DFT results

Compound & Space group & System & Method & Calculated smallest direct gap [eV] & measured \\
\hline
NaSnP & #186 & - & HSE & 1.660 & - \\
MgHf$_{2}$O$_{5}$ & #63 & using the MgTi$_{2}$O$_{5}$ cell parameters & GGA-PBE & 5.376 & - \\
MgZn$_{3}$O$_{4}$ & #121 & -1.2% equibiaxial strain in (001) & GGA-PBEsol & 1.275 & Mg0.25Zn0.75O (alloy, wurtzite, P63mc): band gap = 3.8 eV (film, 300 K, optical absorption) \\
TiS$_{2}$ & #164 & using the SnS$_{2}$ cell parameters & HSE & 1.085 & - \\
SiO$_{2}$ & #180 & - & r²SCAN & 6.489 & SiO2 (P42/mnm): optical gap = 8.75 eV (single crystal, 290 K, optical absorption threshold) \\
HfGeO$_{4}$ & #115 & - & HSE06@PBE & 2.317 & - \\
AgInPCl & #156 & - & HSE06@PBE & 1.553 & - \\
Bi$_{2}$Sb$_{2}$SeTe$_{5}$ & - & 2D slab, ε = +3% along the shortest lattice translation, zero transverse strain & HSE06+D3(BJ) & 1.213 & - \\
In$_{3}$Ga$_{3}$PAs$_{5}$ & #25 & +1.5% [001] uniaxial strain, lateral dimensions fixed & PBEsol0 & 1.387 & - \\
SnHfS$_{2}$Se$_{2}$ & - & 2D slab & HSE03 & 0.800 & - \\
ordered In$_{0.25}$Ga$_{0.25}$Al$_{0.5}$P & P3m1, trigonal & - & HSE & 1.939 & - \\
HF & #36 & - & DFT-LDA & 7.461 & - \\
Bi$_{2}$Te$_{3}$ & #166 & - & GW (G0W0 from PBE) & 0.479 & smallest direct gap = 0.18 eV \\
Y$_{3}$Sc$_{2}$InN$_{6}$ & #156 & - & GGA-PBEsol & 0.986 & - \\
HgPSe$_{3}$ & #12 & - & r²SCAN & 0.895 & - \\
Sc$_{2}$Ge$_{2}$Te$_{5}$ & #164 & -1% equibiaxial strain in (0001) & rVV10 & 0.872 & - \\
HfO$_{2}$ & #164 & +1.8% shear deformation between [11$\bar{2}$0] and [0001] & GW (G0W0 from PBE) & 6.774 & unstrained HfO2 (monoclinic, P21/c): smallest direct gap = 5.61 eV (powder, 300 K, diffuse reflectance) \\
AgBr & - & 2D slab & GFN1-xTB (tight binding) & 2.577 & - \\
MgP2SnS6 & - & sheet, +0.8% biaxial strain in its plane & HSE06@PBE & 3.175 & - \\
SrGe$_{2}$O$_{5}$ & #2 & - & HSE06@PBE & 4.266 & - \\
Sr$_{2}$HfZrO$_{6}$ & #87 & - & PBE0@PBE & 6.442 & - \\
half-Heusler HfNiSi & - & at 8 GPa & HSE & 1.584 & - \\
W$_{4}$SeS$_{7}$ & #8 & ε$_{biax}$ = -2.4% in the (100) plane, all other strains zero & GFN1-xTB (tight binding) & 1.714 & - \\
HfSSe & P2/m & -1% uniaxial strain along [001] & rev-vdW-DF2 & 0.745 & - \\
Sr$_{4}$RhNbO$_{8}$ & #12 & - & GGA-PBE & 0.800 & - \\
Pb3Si3N8 & R3 & - & mBJ & 1.080 & - \\
InAlP$_{2}$ & #115 & uniaxial [110] strain of +1% & HSE & 2.299 & In0.5Al0.5P (zincblende random alloy, F-43m): smallest direct gap = 2.6 eV (film, low-temperature optical absorption) \\
Bi$_{3}$AlO$_{6}$ & #146 & - & DFT-LDA & 2.350 & - \\
BaMgSe$_{2}$O$_{7}$ & #40 & using the BaMgTe$_{2}$O$_{7}$ cell parameters & HSE06@PBE & 1.748 & - \\
Ge$_{2}$Ga$_{2}$O$_{5}$ & #164 & - & HSE06@PBE & 1.747 & - \\
ZrCl$_{4}$ & #13 & uniaxial [010] strain of -3% & PBE0@PBE & 5.857 & - \\
YLu2AlN4 & R3m & - & HSE & 2.257 & - \\